| Compound | Symmetry | System | Functional | Remark | Result | lab value |
|---|---|---|---|---|---|---|
| rhombohedral MgCd$_{2}$Zn$_{3}$O$_{6}$ | R3 | - | DFT (PBE) | - | ΔE$_{f}$ -1.47 eV/atom | - |
| tetragonal Ba$_{3}$SnTi$_{2}$O$_{9}$ | P4/mmm | at 16 GPa | DFT (PBE) | - | unit-cell edge length a 3.962 angstrom; c 11.85 angstrom; volumetric mass density 6.877 g/cm3; mean nearest-neighbor separation 2.120 angstrom; shortest Ba–X distance (X in the first shell) 2.770 angstrom; maximum first-shell Ba–neighbour separation r$_{max}$ 2.852 angstrom | - |
| tetragonal lithium indium oxide | P4/nmm | -1.5% biaxial strain in the (001) plane | PBE+D3(BJ) | - | unit-cell edge length a 3.274 angstrom; c 8.451 angstrom; volumetric mass density 5.637 g/cm3; mean nearest-neighbor separation 1.985 angstrom; shortest In–X distance (X in the first shell) 1.975 angstrom; maximum first-shell In–neighbour separation r$_{max}$ 2.353 angstrom | - |
| rhombohedral HfSi$_{5}$N$_{8}$ | R$\bar{3}$m | - | SevenNet-l3i5+D3(BJ) (machine-learned potential) | - | stiffness matrix element C44 171.2 GPa; VRH Poisson's ratio 0.250; aggregate compressional wave velocity V$_{P}$ 9.803 km s⁻¹; S-wave velocity of the polycrystalline material 5.657 km s⁻¹; θ$_{D}$^el 896.5 K | - |
| orthorhombic ordered In$_{0.25}$Al$_{0.75}$As$_{0.75}$Sb$_{0.25}$ | Ima2 | - | DFT (PBEsol) | - | average electron effective mass 0.08 m₀ | - |
| rhombohedral InSbSe$_{3}$ | R3m | at 4 GPa | DFT (LDA) | - | cell volume per atom 22.6 Å³ per atom | - |
| cubic silicon dioxide | Fd$\bar{3}$m | -2.4% uniaxial strain along [111] | HSE06@PBE | - | theoretical lowest direct band-gap energy E$_{dir}$ 7.128 eV | unstrained SiO2 (P42/mnm): optical gap 8.75 eV (single crystal, 290 K, optical absorption threshold) |
| tetragonal PbSnO$_{2}$ | P4mm | +1% uniaxial strain along [110] | rev-vdW-DF2 | - | total energy per atom referenced to zero strain 0.725 meV atom⁻¹; σ (uniaxial, tension positive) 1.346 GPa | - |
| stannite copper zinc silicon sulfide | I$\bar{4}$2m | - | PBE+D3 | - | theoretical lowest direct band-gap energy E$_{dir}$ 1.438 eV | Cu2ZnSiS4 (wurtz-stannite, Pmn21): smallest direct gap 3.48 eV (single crystal, E parallel to c, extrapolated to 0 K, piezoreflectance) |
| rhombohedral ScB$_{3}$N$_{4}$ | R3m | at 3 GPa | DFT (PBE) | - | theoretical energy gap 1.62 eV | - |
| Cd4SSeTe2 | Pm | - | DFT (PBE) | - | unit-cell edge length a 6.305 angstrom; unit cell dimension b 4.485 angstrom; c 8.995 angstrom; volumetric mass density 5.327 g/cm3; mean nearest-neighbor separation 2.674 angstrom; lattice angle β of the conventional cell 90.03 deg | - |
| monoclinic Nb$_{2}$TiVO$_{8}$ | Cm | -2.4% biaxial strain in the (001) plane | DFT (PBEsol) | - | maximum first-shell V–neighbour separation r$_{max}$ 2.238 angstrom; out-of-plane strain ε$_{⊥}$ for the (001) orientation 1.945 % | - |
| rhombohedral ScGaAlInO$_{6}$ | R3 | +1.5% uniaxial strain along [0001], other dimensions held | SevenNet-0+D3(BJ) (machine-learned potential) | without LO-TO splitting | ω$_{max}$(Γ) 646 cm^-1 | - |
| OsRuAs4 | P2/m | - | DFT (PBE) | - | shortest As–X distance (X in the first shell) 2.463 angstrom; maximum first-shell As–neighbour separation r$_{max}$ 2.520 angstrom | - |
| trigonal Pb$_{3}$Si$_{2}$C$_{3}$ | P3m1 | - | PET-OMat-S (machine-learned potential) | - | cell volume per atom 19.3 Å³ per atom | - |
| Pb3ZrNb2O9 | P4/mmm | - | DFT (r2SCAN) | - | electronic DOS in a window of about ±0.4 eV centered on the Fermi energy 0.292 states/eV per atom | - |
| orthorhombic ordered Ga$_{0.5}$Al$_{0.5}$P$_{0.75}$As$_{0.25}$ | Amm2 | -2.4% uniaxial strain along [010] | PBEsol+D3 | - | total energy per atom referenced to zero strain 4.816 meV atom⁻¹; σ (uniaxial, tension positive) -3.083 GPa | - |
| orthorhombic MnCoNi$_{2}$ | Pmmm | - | DFT (LDA) | doubtful: it includes the strain energy of another functional's geometry | ΔE$_{f}$ 0.05 eV/atom | - |
| orthorhombic ZrTiN | Pmn2$_{1}$ | - | PET-OMAD-S (machine-learned potential) | without LO-TO splitting | ω$_{max}$(Γ) 580 cm^-1 | - |
| Zr2TiSSe5 | Cm | - | r2SCAN+D3(BJ) | - | unit-cell edge length a 13.76 angstrom; unit cell dimension b 3.691 angstrom; c 8.792 angstrom; volumetric mass density 5.080 g/cm3; mean nearest-neighbor separation 2.577 angstrom; lattice angle β of the conventional cell 105.8 deg | - |
| Sc5InN6 | P2/m | - | MACE-MPA-0 (machine-learned potential) | - | cell volume per atom 11.7 Å³ per atom | - |
| tetragonal W$_{3}$Ti$_{2}$ | I4/mmm | - | DFT (PBEsol) | - | electronic DOS in a window of about ±0.2 eV centered on the Fermi energy 1.175 states/eV per atom; ħω_p (directional average) 5.279 eV; basal-plane Drude plasma energy ħω_p 5.748 eV; intraband plasma frequency ω$_{p}$ (E ∥ c) 4.189 eV; ρ × λ (directional average) 7.191 10⁻¹⁶ Ω m²; ρ$_{0λ}$ within the basal plane 5.976 10⁻¹⁶ Ω m² | - |
| trigonal GaAl$_{2}$Sb$_{3}$ | P3m1 | - | DFT (PBE) | - | B$_{0}$ 48 GPa | - |
| trigonal Bi$_{6}$TeSe$_{5}$ | P3m1 | +1% biaxial strain in the (0001) plane | PBE+D3(BJ) | - | cell volume per atom 30.1 Å³ per atom | - |
| rhombohedral CuAsTe$_{2}$ | R$\bar{3}$m | - | MS2 | - | theoretical energy gap 0.00 eV | - |
| hexagonal TaVN$_{2}$ | P$\bar{6}$ | - | SevenNet-0 (machine-learned potential) | - | stiffness matrix element C44 36.94 GPa | - |
| monoclinic MoCrSi$_{2}$ | P2$_{1}$ | - | revPBE | doubtful | largest single-site spin moment (m$_{max}$) 0.803 μB | - |
| rutile SnO2 | P42/mnm | +2% biaxial strain in the (001) plane, other dimensions held | GLLB-SC | - | hole conductivity effective mass (directional harmonic mean) 1.861 m₀ | - |
| monoclinic CsLiH$_{4}$SO$_{5}$ | Cm | - | DFT (PBE) | - | wavenumber of the lowest-lying optical phonon at the Brillouin zone centre (negative if imaginary) 42.44 cm^-1; direction-averaged optical dielectric constant 2.421; zero-frequency electronic refractive index (directional average) 1.556 | - |
| tetragonal zircon BiVO4 | I41/amd | +2.4% uniaxial strain along [110], other dimensions held | GLLB-SC | doubtful | average electron effective mass 1.69 m₀ | - |
| hexagonal ordered Cd$_{0.5}$Zn$_{0.5}$S$_{0.5}$Se$_{0.5}$ | P$\bar{6}$m2 | - | rev-vdW-DF2 | - | theoretical lowest direct band-gap energy E$_{dir}$ 1.023 eV | Cd0.5Zn0.5S0.5Se0.5 (wurtzite, P63mc): band gap 2.43 eV (film, 300 K, optical transmission) |
| Fe5Co3B4 | Cm | - | MACE-MPA-0 (machine-learned potential) | - | ΔE$_{f}$ -0.30 eV/atom | - |